DFT results

Calculations on SrTiF5 in C2/c (at 1.5 GPa) with HSE06 yield a mean atomic volume of 16.3 Å^3/atom.
With optPBE-vdW, we obtain for trigonal Cd1 Se3 Te1 Zn3 in P3m1, #156 (-0.75% strain applied along the [11-20] axis) a mean atomic volume of 26.8 Å^3/atom.
With r2SCAN+SOC, we obtain for tetragonal Al4 N1 P2 Sb1 in P-4m2, #115 (ε<sub>biax</sub> = -1.6% in the (110) plane) a mean atomic volume of 18.7 Å^3/atom.
With HSE06, we obtain for Ti4Zn in I4/mmm (remark: doubtful: it relaxed to a cell whose proportions differ from the given one's by over 8%) a mean atomic volume of 16.7 Å^3/atom.
Calculations on tetragonal N4 Ti4 Zr1 in I4/m, #87 with GFN1-xTB (tight binding) yield a mean atomic volume of 10.4 Å^3/atom.
With r2SCAN+rVV10, we obtain for monoclinic Mo1 Te6 Ti2 in C2/m, #12 a mean atomic volume of 26.9 Å^3/atom.
Calculations on hexagonal Cu3 Pd1 in P6<sub>3</sub>/mmc, #194 with MACE-MPA-0 (machine-learned potential) yield a mean atomic volume of 12.9 Å^3/atom. When Cu3 Pd1 (P4/mmm) is measured, the volume is 12.50 Å³/atom (diffraction).
With PBEsol, we obtain for trigonal H2 La2 S1 Se1 in P-3m1, #164 a mean atomic volume of 18.1 Å^3/atom.
With LDA, we obtain for orthorhombic Mo1 N1 V1 in Imma, #74 a mean atomic volume of 10.8 Å^3/atom.
With LDA, we obtain for cubic Hg1 Se4 Zn3 in P-43m, #215 a mean atomic volume of 22.9 Å^3/atom.
With PET-OMat-S (machine-learned potential), we obtain for L21 MnFe<sub>2</sub>Si a mean atomic volume of 10.9 Å^3/atom. Experiment gives MnFe2Si (Fm-3m) a volume of 10.92 Å³/atom (diffraction).
Calculations on hexagonal Bi1 Cu1 Sn1 in P6<sub>3</sub>mc, #186 with r2SCAN yield a mean atomic volume of 24.8 Å^3/atom.
With PET-OMat-S (machine-learned potential), we obtain for monoclinic Ge2 Mg2 Si1 in Cm, #8 (remark: doubtful: it relaxed to a cell whose proportions differ from the given one's by over 8%) a mean atomic volume of 21.5 Å^3/atom.
With PBEsol, we obtain for tetragonal Mg2 S4 Se1 Zn3 in I-4m2, #119 a mean atomic volume of 21.1 Å^3/atom.
With HISS, we obtain for rhombohedral C5 Nb2 Si2 Ti1 in R3m, #160 a mean atomic volume of 12.2 Å^3/atom.
With PBEsol, we obtain for orthorhombic Al2 Ca2 S5 in Ima2, #46 a mean atomic volume of 20.7 Å^3/atom.
With HISS, we obtain for CaPtSn2Si in I4mm a mean atomic volume of 22.3 Å^3/atom.
With r2SCAN, we obtain for cinnabar-type HgSe in P3221 a mean atomic volume of 27.8 Å^3/atom. Experiment gives HgSe (F-43m) a volume of 27.98 Å³/atom (diffraction).
Calculations on rhombohedral Al1 H1 Rb1 Sb1 in R3m, #160 with PBEsol yield a mean atomic volume of 26.8 Å^3/atom.
With rVV10, we obtain for trigonal Se4 Sn2 Te2 Zr1 in P3m1, #156 (ε<sub>biax</sub> = +1.5% in the (0001) plane) a mean atomic volume of 29.1 Å^3/atom.
With r2SCAN+D3(BJ), we obtain for rhombohedral Se2 Ta1 in R-3m, #166 (-2.25% strain applied along the [11-20] axis) a mean atomic volume of 22.1 Å^3/atom. In the lab, unstrained Se2 Ta1 (P63/mmc) shows a volume of 21.67 Å³/atom (diffraction).
With r2SCAN+rVV10, we obtain for hexagonal Cd1 Mg1 Se3 Zn1 in P6<sub>3</sub>mc, #186 a mean atomic volume of 25.6 Å^3/atom.
With GFN1-xTB (tight binding), we obtain for orthorhombic Al1 B1 In2 P4 in Amm2, #38 a mean atomic volume of 21.4 Å^3/atom.
Calculations on rhombohedral Bi1 Cd2 O6 Y1 in R3, #146 with HISS yield a mean atomic volume of 13.6 Å^3/atom.